Na$_2$Ge$_3$P$_3$ (space group C2/m, #12); HSE06; calculated least direct gap 2.05 eV
Ag$_2$MgGeSe$_4$ (space group I-42m, #121); HSE06; calculated least direct gap 1.16 eV
half-Heusler ScPdSb; HSE06; calculated least direct gap 1.44 eV
zircon-type PrVO$_4$; HSE06 (remark: 4f levels left out); calculated least direct gap 4.53 eV; vs observed: band gap = 3.06 eV (optical absorption)
NaCuO$_2$ (space group Cmcm, #63); HSE06; calculated least direct gap 2.88 eV
Rb2Sn(OH)6 (space group R-3); HSE06; calculated least direct gap 5.70 eV
CsAu$_3$Te$_2$ (space group P-3m1, #164); HSE06; calculated least direct gap 2.70 eV
InSb$_2$Se$_4$Cl (space group C2/m, #12); HSE06; calculated least direct gap 1.70 eV
rosiaite-type SrSb$_2$O$_6$; HSE06; calculated least direct gap 5.14 eV; density 5.43 g/cm³
Li$_2$BiSe$_2$Br (space group R3m, #160); r2SCAN; calculated least direct gap 1.52 eV
KBa$_2$WO$_5$(OH) (space group P1, #1); r2SCAN; calculated least direct gap 3.94 eV
Ag$_2$AlIO$_6$ (space group R3, #146); HSE06; calculated least direct gap 2.07 eV
TcAs (space group P2$_1$3, #198); r2SCAN; calculated least direct gap 0.89 eV
Ge(SH)$_2$ (space group P2$_1$, #4); r2SCAN; calculated least direct gap 1.60 eV
Tl$_2$ZnS$_4$ (space group P2$_1$/m, #11); HSE06; calculated least direct gap 1.34 eV
SnCl$_3$F (space group C222$_1$, #20); HSE06; calculated least direct gap 4.58 eV
C$_2$ON$_2$ (space group Cmcm, #63); HSE06; calculated least direct gap 3.31 eV
CsRb(N3)2 (space group P4/nbm); HSE06; calculated least direct gap 5.33 eV; calculated band gap with spin-orbit coupling 5.33 eV
AgSn$_3$SbTe$_5$ (space group R3m, #160); HSE06; calculated least direct gap 0.23 eV
ZnSb$_2$ (space group Pna2$_1$, #33); HSE06; calculated least direct gap 1.38 eV
YBi$_3$O$_6$ (space group Pmn2$_1$, #31); HSE06; calculated least direct gap 3.23 eV
CsClF$_2$ (space group R-3m, #166); HSE06; calculated least direct gap 5.72 eV; density 2.76 g/cm³; energy above competing phases -77 meV/atom
Sr(HF)$_2$(HF$_2$)F (space group Cmce, #64); HSE06; calculated least direct gap 9.60 eV
Li$_2$MnBr$_4$ (space group Cmmm, #65); r2SCAN+U+rVV10; calculated least direct gap 3.80 eV
Ca2La2O(BO3)2F2 (space group P-62m); HSE06; calculated least direct gap 7.03 eV
Tl$_3$VO$_4$ (space group Imm2, #44); HSE06; calculated least direct gap 3.58 eV; calculated band gap with spin-orbit coupling 3.23 eV
MgInCl3 (space group R-3c); HSE06; calculated least direct gap 4.30 eV
SnI$_2$ (space group Pmmn, #59); HSE06; calculated least direct gap 1.95 eV; vs observed: SnI2 (layered 2H-PbI2 type (1T) monolayer, P-3m1): band gap = 2.94 eV (monolayer, film, scanning tunnelling spectroscopy)
InSb$_2$S$_4$Cl (space group P2$_1$/m, #11); HSE06; calculated least direct gap 1.82 eV; vs observed: InSb2S4Cl (C2/m): band gap = 1.8 eV (UV-vis diffuse reflectance)
SrY$_2$Te$_2$Br$_4$ (space group C2/m, #12); r2SCAN; calculated least direct gap 2.45 eV
PbBi$_2$O$_4$ (space group Cmc2$_1$, #36); HSE06; calculated least direct gap 2.68 eV
InHSe$_2$ (space group Cmc2$_1$, #36); HSE06; calculated least direct gap 1.94 eV